r2SCAN+D3(BJ) gives mercuric bromide (Cmc2_1) (at 1.5 GPa) (remark: doubtful) a lattice parameter a of 4.214 angstrom, a b of 6.832 angstrom, a mass per unit volume of 6.839 g/cc, an average distance from each atom to its closest neighbor of 2.532 angstrom, a shortest bond length from Br to its first coordination sphere of 2.532 angstrom and a distance from bromine to the furthest atom in its first coordination sphere of 2.533 angstrom. Experimentally, HgBr2 (Cmc21) has a = 4.628, b = 6.802, c = 12.476 Å (diffraction, on the paper's own axes). Experimentally, HgBr2 (Cmc21) at ambient pressure has a density of 5.92 g/cm³ (given as specific gravity).
MS-PBEl gives Cd3ZnSe4 (P-43m) a directionally averaged hole effective mass (harmonic mean) of 0.224 m0.
DFT-r2SCAN gives TiCoNiAl (P4222) a second-order elastic constant C33 of 219.6 GPa, a second-order elastic constant C44 of 106.5 GPa, a ν_VRH of 0.352, a v_L (polycrystal) of 6.410 km/s, a polycrystalline transverse sound velocity of 3.064 km/s and an elastic-constant Debye temperature T_D of 443.8 K.
DFT-PBEsol gives K5AgO2Se (P4/mmm) an effective mass of electrons of 0.54 m0.
DFT-PBEsol predicts that wolframite-type iron(III) niobate (-2% biaxial strain in the (001) plane) has a cell volume per atom of 11 A^3/atom. Experimentally, unstrained FeNbO4 (P2/c) has a volume of 10.82 Å³/atom (diffraction).
DFT-r2SCAN predicts that AuZn2Sn (P4/mmm) has a cell volume per atom of 19 A^3/atom.
DFT-PBEsol predicts that GaBPAs (Pmm2) has a cell volume per atom of 17 A^3/atom.
DFT-PBEsol gives NaAuSe (Cmme) an effective mass of electrons of 0.29 m0.
r2SCAN+D3(BJ) predicts that C4H8N2OS (P21/c) (at 2 GPa) has a lattice parameter a of 3.891 angstrom, a b of 15.26 angstrom, a length of lattice vector c of 9.355 angstrom, a mass per unit volume of 1.638 g/cc, an average distance from each atom to its closest neighbor of 1.136 angstrom and a shortest bond length from H to its first coordination sphere of 1.010 angstrom. In experiments on C4H8N2OS (P21/c), a = 5.079, b = 14.342 Å (single crystal, 298 K, single-crystal X-ray diffraction, on the paper's own axes).
TM gives CdHfF6 (R-3) (remark: doubtful: it includes the strain energy of another functional's geometry) a ΔE_f of -3.2 eV/atom.
DFT-r2SCAN gives V2MoFe (Fm-3m) a lattice parameter a of 5.903 angstrom, a mass per unit volume of 8.193 g/cc and an average distance from each atom to its closest neighbor of 2.556 angstrom.
HSE03 gives MoV3O8 (P2/m) a maximum site-projected spin moment of 1.321 μ_B.
DFT-r2SCAN predicts that K4Cu2AsSb (Amm2) (-3% uniaxial strain along [100]) has a calculated lowest direct bandgap of 1.451 eV.
MS-B86bl predicts that Ga6P2AsSb3 (P3m1) (+2% biaxial strain in the (0001) plane) has a cell volume per atom of 26 A^3/atom.
PET-OMat-S (machine-learned potential) predicts that LuCu3P2 (P-3m1) (remark: without LO-TO splitting) has a top zone-centre optical mode of 293 cm⁻¹.
GW (G0W0@HSE06) gives Rb2SrSn2S4 (C2/m) (+1% biaxial strain in the (001) plane) a calculated lowest direct bandgap of 2.071 eV.
PBEsol+DMFT predicts that CaVIrGe2 (I-4m2) has a maximum long-time d-shell magnetic moment in the paramagnetic phase of 1.036 μ_B, a largest equal-time local magnetic moment of any d shell of 2.130 μ_B and a QP mass enhancement of 1.835.
DFT-HSE06 gives NaAu3ZrTe4 (Imm2) (remark: doubtful: it includes the strain energy of another functional's geometry) an energy relative to the ordered P-43m structure of 66.89 meV per atom.
DFT-r2SCAN predicts that CaIrO3 (P6322) has a lattice parameter a of 5.481 angstrom, a length of lattice vector c of 5.192 angstrom, a mass per unit volume of 6.892 g/cc, an average distance from each atom to its closest neighbor of 2.092 angstrom, a shortest bond length from Ca to its first coordination sphere of 2.367 angstrom and a distance from calcium to the furthest atom in its first coordination sphere of 2.367 angstrom.
r2SCAN0 predicts that C6H18Cr2N12 (R-3) (-0.8% uniaxial strain along [1-100]) has a net spin moment of 0.2 Bohr magnetons per atom.
SevenNet-0 (machine-learned potential) predicts that SbIr7 (Fm-3m) has a Voigt–Reuss–Hill shear modulus of 51.09 GPa, an isotropic Young's modulus in the Voigt–Reuss–Hill (VRH) scheme of 145.4 GPa, a highest Γ-point phonon frequency of the simulation cell of 142.4 cm⁻¹, a ν_VRH of 0.423, a v_L (polycrystal) of 4.389 km/s and a polycrystalline transverse sound velocity of 1.604 km/s.
DFT-r2SCAN gives Zn3HgSe2Te2 (Amm2) a directionally averaged hole effective mass (harmonic mean) of 0.188 m0 and a median photon energy of the optical transitions of 4.665 eV.
SevenNet-l3i5 (machine-learned potential) predicts that TiPtO4 (P2/m) has a cell volume per atom of 11 A^3/atom.
PBEsol+DMFT gives TiCo2Al (P4/mmm) (on the lattice of MnCo2Al) a maximum long-time d-shell magnetic moment in the paramagnetic phase of 0.236 μ_B, a largest equal-time local magnetic moment of any d shell of 1.599 μ_B and a QP mass enhancement of 1.459.
DFT-r2SCAN gives Hf2Ti2Si3 (C2/m) an average DOS within approximately ±0.2 eV of the Fermi level of 0.565 states/eV per atom.
PBEsol+DMFT predicts that LiMoPO (Pmma) (+2.4% biaxial strain in the (100) plane, other dimensions held) has a maximum long-time d-shell magnetic moment in the paramagnetic phase of 0.701 μ_B, a largest equal-time local magnetic moment of any d shell of 1.868 μ_B and a QP mass enhancement of 1.672.
bond-order (force field) predicts that SC16 gallium arsenide (Pa-3) (-1% uniaxial strain along [110]) has a strain energy per atom of -51.11 meV per atom and a uniaxial stress (tension positive) of -1.024 GPa.
SevenNet-l3i5 (machine-learned potential) predicts that ZrNH (P4_222) has a cell volume per atom of 11 A^3/atom.
GFN1-xTB (tight binding) gives In2PAs (P3m1) a bulk modulus K of 61 GPa.
DFT (LDA) gives Sr2AlBiO6 (I4/m) a calculated band gap of 1.0 eV.
DFT-HSE06 predicts that Ta6NbWC4N4 (Fmm2) (+2% uniaxial strain along [010]) has a calculated band gap of 0.0 eV.
DFT-r2SCAN predicts that LaAgZn2 (Fm-3m) has a second-order elastic constant C44 of 11.02 GPa, a ν_VRH of 0.404, a v_L (polycrystal) of 3.371 km/s, a polycrystalline transverse sound velocity of 1.351 km/s and an elastic-constant Debye temperature T_D of 165.9 K.